Simulation summary

compound & space group & case & theory & remark & result & measured \\
\hline
Pb2ZrGeO6 & Amm2 & - & DFT (PBEsol) & - & crystallographic density D$_x$ 8.303 g/cm³; average nearest-neighbor distance ⟨d$_{NN}$⟩ 1.986 angstrom; lattice parameter along the a axis 7.603 angstrom; cell length b 5.859 angstrom; cell length c 6.053 angstrom; mean distance d$_{avg}$ of the 6 nearest atoms from the Ge site 2.031 angstrom & - \\
KCo2As2 & I4/mmm & - & r2SCAN meta-GGA & - & crystallographic density D$_x$ 5.322 g/cm³; average nearest-neighbor distance ⟨d$_{NN}$⟩ 2.505 angstrom; lattice parameter along the a axis 3.742 angstrom; cell length c 13.67 angstrom; mean distance d$_{avg}$ of the 20 nearest atoms from the K site 3.659 angstrom & a = 3.809, c = 13.58 Å (ThCr2Si2-type tetragonal, single crystal, 150 K, single-crystal x-ray diffraction) \\
orthorhombic tridymite (silicon dioxide) & C222$_1$, no. 20 & uniaxial strain ε = -4.5% along [010] & DFT (PBE) & - & lattice parameter along the a axis 5.071 angstrom; cell length b 8.521 angstrom; cell length c 8.589 angstrom; crystallographic density D$_x$ 2.150 g/cm³; average nearest-neighbor distance ⟨d$_{NN}$⟩ 1.620 angstrom; shortest Si nearest-neighbour distance 1.615 angstrom & SiO2 (C2221): a = 5.034, b = 8.755, c = 8.212 Å (diffraction, on the paper's own axes); unstrained SiO2 (α-tridymite, C2221): density 2.26 g/cm³ (natural mineral) \\
TiNb2N3 & P4/mmm & +2.25% shear strain between [110] and [001] & DFT-LDA & - & density of electronic states g(E) within roughly 0.4 eV on either side of the Fermi level 0.463 states/eV per atom & - \\
hexagonal chromium disilicide & - & uniaxial strain ε = +1.2% along [0001] & HSEsol & - & calculated bandgap energy 1.38 eV & unstrained CrSi2 (P6222): band gap 0.35 eV \\
ordered Cd$_{0.5}$Hg$_{0.5}$S$_{0.5}$Se$_{0.5}$ & R3m, no. 160 & under biaxial strain of -3% in the (0001) plane & revPBE & doubtful: the gap is so narrow that the bands may be crossed or inverted & calculated smallest valence-to-conduction band gap at the same k-point 0.076 eV & - \\
chromium diiodide & P2$_1$, no. 4 & under biaxial strain of +1.5% in the (010) plane & SCAN & doubtful & harmonic average of the effective mass of holes over crystal directions 2.139 m₀ & - \\
ordered NiGe$_{0.5}$Si$_{0.5}$ & P2$_1$/m, no. 11 & under biaxial strain of -0.8% in the (100) plane & MACE-MPA-0 (machine-learned potential) & - & mean atomic volume 12.8 Å^3/atom & - \\